Computed values

GaTeCl (Pnnm) was studied in LDA (remark: doubtful: it includes the strain energy of another functional's geometry), where its E_form equals -0.80 eV/atom.

Experimentally, ZrO2 (P21/c) has a band gap of 5.5 eV. monoclinic ZrO2 was studied in HSE06@PBE, where its theoretical width of the largest electronic gap close to EF equals 5.558 eV and its theoretical HOMO-LUMO energy gap ΔEHL equals 5.558 eV.

Within PBE+D3(BJ), a sheet of VScAs2Cl2 (Pm) (2 ML) (remark: doubtful) is found to have a WF of 4.81 eV.

Within PBE, AlInSc2N4(010) (C2/m) (4.8 Å thick film) is found to have a mean nearest-neighbor separation of 2.030 Å, a film thickness measured between the outermost atomic centers of 3.192 Å and a shortest nearest-neighbor distance of 1.870 Å.

Within r2SCAN+D4, a sheet of brucite MgH2O2 (1-layer-thick film) is found to have a valence band maximum below the vacuum level of 4.81 eV.

Within PBE, CdPbSSe (R3m) (remark: without LO-TO splitting) is found to have a maximum zone-center phonon frequency (no LO-TO splitting) of 277 cm-1.

Within PBEsol, Nb_Zr (next to 3 C and 3 N) in Zr2ScCN2 (P3m1) (12.5% Nb substitution) is found to have an a of 3.224 Å, a lattice constant c of 7.880 Å, an average distance from the impurity site to the 6 nearest atoms of 2.254 Å and a relative variation of the volume per atom of -1.274 %.

Within PET-OMat-S (machine-learned potential), a neutral S interstitial in NiGaS2Br2 (Pmm2) (24-atom cell, from the pure elements) (remark: doubtful: it includes the strain energy of another functional's geometry) is found to have a defect formation enthalpy ΔHf of 0.77 eV.

Within LDA, ScNi2 (Fd-3m) is found to have a density of states within about 0.4 eV of the Fermi energy of 0.749 states/eV per atom.

A neutral Cd vacancy in CaCdSn (P31m) (27-atom cell) was studied in LDA, where its mean outward NN displacement Δr around the defect equals -0.046 Å and its largest displacement magnitude among host-lattice atoms equals 0.182 Å.

VTaC2(110) (P4/mmm) (10.8 Å thick film) was studied in WC, where its WF equals 3.96 eV.

Zn4CdS5(11-20) (R3m) (5.8 Å thick film) was studied in PBEsol, where its mean nearest-neighbor separation equals 2.288 Å, its film thickness measured between the outermost atomic centers equals 4.477 Å and its shortest nearest-neighbor distance equals 2.243 Å.